First-principles data

Compound; Space group; Case; measured; Method; Remark; Result
Ti2VS3Se3; Cm; -; -; rev-vdW-DF2; -; "average DOS within approximately ±0.2 eV of the Fermi level 0.435 states/eV per atom; electron spin polarization in an energy window around E_F 54.39 %; maximum spin magnetic moment on a single atom 0.900 Bohr magnetons"
Ti₅Ga₃; Cmmm; -; -; r²SCAN+SOC; -; average DOS within approximately ±0.2 eV of the Fermi level 0.851 states/eV per atom
HfTiS2Se2; P-3m1; -0.5% biaxial strain in the (0001) plane; -; rev-vdW-DF2; -; "average DOS within approximately ±0.2 eV of the Fermi level 0.254 states/eV per atom; energy relative to the unstrained structure 0.553 meV/atom; half-trace of the in-plane stress tensor (compression negative) -0.671 GPa"
HfV3; P4/nmm; -; -; HSE06 hybrid DFT; -; average DOS within approximately ±0.2 eV of the Fermi level 0.968 states/eV per atom
Ti₂TaRh; Ama2; -; -; MGGAC; -; average DOS within approximately ±0.2 eV of the Fermi level 1.019 states/eV per atom
V₇Cu; I4/mmm; -; -; GGA-PBEsol; -; average DOS within approximately ±0.2 eV of the Fermi level 1.194 states/eV per atom
Nb₆FeAl₂; P6̄2m; -; -; DFT-LDA; -; average DOS within approximately ±0.2 eV of the Fermi level 0.735 states/eV per atom
CoNi; Pm3̄m; -; CoNi (alloy, Fm-3m): ordered moment = 1.8 μB (for Co, neutron diffuse scattering); DFT-LDA; -; "average DOS within approximately ±0.2 eV of the Fermi level 1.902 states/eV per atom; average Fermi velocity 1.944 10⁵ m/s; electron spin polarization in an energy window around E_F -83.32 %; maximum spin magnetic moment on a single atom 1.649 Bohr magnetons"
WTiMoS₆; P3m1; -; -; GFN1-xTB (tight binding); doubtful: it relaxed to a cell whose proportions differ from the given one's by over 8%; average DOS within approximately ±0.2 eV of the Fermi level 0.460 states/eV per atom
MgHfPtZn; P42/mmc; +3.6% biaxial strain in the (001) plane; -; mBEEF; -; "average DOS within approximately ±0.2 eV of the Fermi level 0.414 states/eV per atom; half-trace of the in-plane stress tensor (compression negative) 1.419 GPa"
Lu3NiGa2Mg3; P-62m; -; -; GGA-PBEsol; doubtful; average DOS within approximately ±0.2 eV of the Fermi level 0.583 states/eV per atom
InAlPBi; P3m1; -; -; SCAN+rVV10; -; "average DOS within approximately ±0.2 eV of the Fermi level 0.221 states/eV per atom; average Fermi velocity 3.607 10⁵ m/s"